Computed values

β-Fe2O(PO4) (space group I41/amd) by DFT-HSE06 → maximum local moment m_max 3.84 μ_B, μ0M 0.00 T, E(lowest non-FM order) − E(FM) -47 meV per magnetic atom [experimental value: Fe2O(PO4) (Pnma): ordered moment = 4.22 μB (for Fe, the larger of two iron sites, at 12.1 K)]
NaYFe2O6 (space group P21) by r²SCAN+U → maximum local moment m_max 3.68 μ_B, μ0M 0.00 T, E(lowest non-FM order) − E(FM) -9.8 meV per magnetic atom
Zr3V3Si2B (space group P-62m) by DFT-r2SCAN → maximum local moment m_max 1.30 μ_B, μ0M 0.00 T, spin polarization ratio at the Fermi energy (absolute value) 0.0 %, E(lowest non-FM order) − E(FM) -67 meV per magnetic atom
MgMn3Te4 (space group P-4m2) by r²SCAN+rVV10 → maximum local moment m_max 4.35 μ_B, μ0M 0.00 T, E(lowest non-FM order) − E(FM) -91 meV per magnetic atom
Y7As3 (space group P63mc) by DFT-r2SCAN → maximum local moment m_max 0.12 μ_B, μ0M 0.05 T, spin polarization ratio at the Fermi energy (absolute value) 45 %, E(lowest non-FM order) − E(FM) 25 meV per magnetic atom
Gd2Co3As (space group R-3m) by DFT-r2SCAN → maximum local moment m_max 7.25 μ_B, μ0M 0.00 T, spin polarization ratio at the Fermi energy (absolute value) 0.0 %
TiNiSi-type MnCoGe by DFT-PBE → maximum local moment m_max 3.12 μ_B, μ0M 1.12 T, spin polarization ratio at the Fermi energy (absolute value) 37 %, E(lowest non-FM order) − E(FM) 47 meV per magnetic atom [experimental value: ordered moment = 3.54 μB (for Mn, 1.2 K, neutron powder diffraction), saturation moment per atom = 1.38 μB (TiNiSi type)]
hexagonal MnNiGe (space group P63/mmc) by r²SCAN+rVV10 → maximum local moment m_max 3.69 μ_B, μ0M 0.00 T, spin polarization ratio at the Fermi energy (absolute value) 0.0 %, E(lowest non-FM order) − E(FM) -19 meV per magnetic atom